Calculations on YZr$_{2}$N$_{3}$ (space group P$\bar{3}$m1) (element: N) with a learned potential, harmonic, on a structure that the potential relaxed and DFT didn't yield a lowest Γ-point optical phonon frequency from a machine-learned potential (negative if imaginary) of 154 cm-1, a highest zone-centre mode wavenumber from an ML force field neglecting LO/TO splitting of 522 cm-1, a lowest vibrational wavenumber among modes that double the unit cell (machine-learned force field, negative when imaginary) of 95 cm-1, a wavenumber of the largest imaginary mode from a machine-learned force field (written as negative, 0 if absent) of 0 cm-1, a MLIP maximum phonon frequency of 548 cm-1 and a mean phonon frequency ⟨ω⟩ (MLIP) of 340 cm-1.
Calculations on chalcopyrite AgGaSe$_{2}$ (element: Se) with a learned potential, harmonic, on a structure that the potential relaxed and DFT didn't yield a lowest Γ-point optical phonon frequency from a machine-learned potential (negative if imaginary) of 24 cm-1, a highest zone-centre mode wavenumber from an ML force field neglecting LO/TO splitting of 253 cm-1, a lowest vibrational wavenumber among modes that double the unit cell (machine-learned force field, negative when imaginary) of 25 cm-1, a wavenumber of the largest imaginary mode from a machine-learned force field (written as negative, 0 if absent) of 0 cm-1, a MLIP maximum phonon frequency of 282 cm-1 and a mean phonon frequency ⟨ω⟩ (MLIP) of 145 cm-1. When AgGaSe2 (I-42d) is measured, the highest zone-centre phonon is 254.8 cm⁻¹ (Raman scattering).
With a learned potential, harmonic, on a structure that the potential relaxed and DFT didn't, we obtain for Cs$_{2}$ZrCl$_{4}$F$_{2}$ (space group C2/m) a lowest Γ-point optical phonon frequency from a machine-learned potential (negative if imaginary) of 43 cm-1, a highest zone-centre mode wavenumber from an ML force field neglecting LO/TO splitting of 542 cm-1, a lowest vibrational wavenumber among modes that double the unit cell (machine-learned force field, negative when imaginary) of 20 cm-1, a wavenumber of the largest imaginary mode from a machine-learned force field (written as negative, 0 if absent) of 0 cm-1, a MLIP maximum phonon frequency of 576 cm-1 and a mean phonon frequency ⟨ω⟩ (MLIP) of 164 cm-1.
With a learned potential, harmonic, on a structure that the potential relaxed and DFT didn't, we obtain for β-AgVO$_{3}$ (space group Cm) a lowest Γ-point optical phonon frequency from a machine-learned potential (negative if imaginary) of 49 cm-1, a highest zone-centre mode wavenumber from an ML force field neglecting LO/TO splitting of 917 cm-1, a lowest vibrational wavenumber among modes that double the unit cell (machine-learned force field, negative when imaginary) of 19 cm-1, a wavenumber of the largest imaginary mode from a machine-learned force field (written as negative, 0 if absent) of 0 cm-1, a MLIP maximum phonon frequency of 931 cm-1 and a mean phonon frequency ⟨ω⟩ (MLIP) of 345 cm-1. As measured, AgVO3 (Cm) has a highest zone-centre phonon of 947 cm⁻¹ (powder, 295 K, Raman spectroscopy).
Calculations on Nb3Te2 (space group I4/mmm) with a learned potential, harmonic, on a structure that the potential relaxed and DFT didn't yield a lowest Γ-point optical phonon frequency from a machine-learned potential (negative if imaginary) of 48 cm-1, a highest zone-centre mode wavenumber from an ML force field neglecting LO/TO splitting of 267 cm-1, a lowest vibrational wavenumber among modes that double the unit cell (machine-learned force field, negative when imaginary) of 18 cm-1, a wavenumber of the largest imaginary mode from a machine-learned force field (written as negative, 0 if absent) of 0 cm-1, a MLIP maximum phonon frequency of 267 cm-1 and a mean phonon frequency ⟨ω⟩ (MLIP) of 150 cm-1.
Calculations on AuAlS$_{2}$ (space group R$\bar{3}$m) with a learned potential, harmonic, on a structure that the potential relaxed and DFT didn't yield a lowest Γ-point optical phonon frequency from a machine-learned potential (negative if imaginary) of 93 cm-1, a highest zone-centre mode wavenumber from an ML force field neglecting LO/TO splitting of 490 cm-1, a lowest vibrational wavenumber among modes that double the unit cell (machine-learned force field, negative when imaginary) of 16 cm-1, a wavenumber of the largest imaginary mode from a machine-learned force field (written as negative, 0 if absent) of 0 cm-1, a MLIP maximum phonon frequency of 532 cm-1 and a mean phonon frequency ⟨ω⟩ (MLIP) of 251 cm-1.
With a learned potential, harmonic, on a structure that the potential relaxed and DFT didn't, we obtain for Ba4CaCu2O6(CO3) (space group Amm2) a lowest Γ-point optical phonon frequency from a machine-learned potential (negative if imaginary) of 57 cm-1, a highest zone-centre mode wavenumber from an ML force field neglecting LO/TO splitting of 1446 cm-1, a lowest vibrational wavenumber among modes that double the unit cell (machine-learned force field, negative when imaginary) of -14 cm-1 and a MLIP maximum phonon frequency of 1484 cm-1.
Calculations on LuYO2(O2) (space group Cm) with a learned potential, harmonic, on a structure that the potential relaxed and DFT didn't yield a lowest Γ-point optical phonon frequency from a machine-learned potential (negative if imaginary) of 125 cm-1, a highest zone-centre mode wavenumber from an ML force field neglecting LO/TO splitting of 922 cm-1, a lowest vibrational wavenumber among modes that double the unit cell (machine-learned force field, negative when imaginary) of 73 cm-1, a wavenumber of the largest imaginary mode from a machine-learned force field (written as negative, 0 if absent) of 0 cm-1, a MLIP maximum phonon frequency of 922 cm-1 and a mean phonon frequency ⟨ω⟩ (MLIP) of 353 cm-1.
With a learned potential, harmonic, on a structure that the potential relaxed and DFT didn't, we obtain for CuPtO$_{2}$ (space group Pmmm) a lowest Γ-point optical phonon frequency from a machine-learned potential (negative if imaginary) of 154 cm-1, a highest zone-centre mode wavenumber from an ML force field neglecting LO/TO splitting of 632 cm-1, a lowest vibrational wavenumber among modes that double the unit cell (machine-learned force field, negative when imaginary) of -5 cm-1 and a MLIP maximum phonon frequency of 668 cm-1.
Calculations on TiTe$_{5}$ (space group Cmcm) with a learned potential, harmonic, on a structure that the potential relaxed and DFT didn't yield a lowest Γ-point optical phonon frequency from a machine-learned potential (negative if imaginary) of 26 cm-1, a highest zone-centre mode wavenumber from an ML force field neglecting LO/TO splitting of 277 cm-1, a lowest vibrational wavenumber among modes that double the unit cell (machine-learned force field, negative when imaginary) of 4 cm-1, a wavenumber of the largest imaginary mode from a machine-learned force field (written as negative, 0 if absent) of 0 cm-1, a MLIP maximum phonon frequency of 278 cm-1 and a mean phonon frequency ⟨ω⟩ (MLIP) of 122 cm-1.
Calculations on Hf$_{3}$GeC (space group Cmcm) with a learned potential, harmonic, on a structure that the potential relaxed and DFT didn't yield a lowest Γ-point optical phonon frequency from a machine-learned potential (negative if imaginary) of 92 cm-1, a highest zone-centre mode wavenumber from an ML force field neglecting LO/TO splitting of 639 cm-1, a lowest vibrational wavenumber among modes that double the unit cell (machine-learned force field, negative when imaginary) of 54 cm-1, a wavenumber of the largest imaginary mode from a machine-learned force field (written as negative, 0 if absent) of 0 cm-1, a MLIP maximum phonon frequency of 639 cm-1 and a mean phonon frequency ⟨ω⟩ (MLIP) of 229 cm-1.
Calculations on HfZrN (space group P3m1) with a learned potential, harmonic, on a structure that the potential relaxed and DFT didn't yield a lowest Γ-point optical phonon frequency from a machine-learned potential (negative if imaginary) of 135 cm-1, a highest zone-centre mode wavenumber from an ML force field neglecting LO/TO splitting of 512 cm-1, a lowest vibrational wavenumber among modes that double the unit cell (machine-learned force field, negative when imaginary) of 48 cm-1, a wavenumber of the largest imaginary mode from a machine-learned force field (written as negative, 0 if absent) of 0 cm-1, a MLIP maximum phonon frequency of 524 cm-1 and a mean phonon frequency ⟨ω⟩ (MLIP) of 265 cm-1.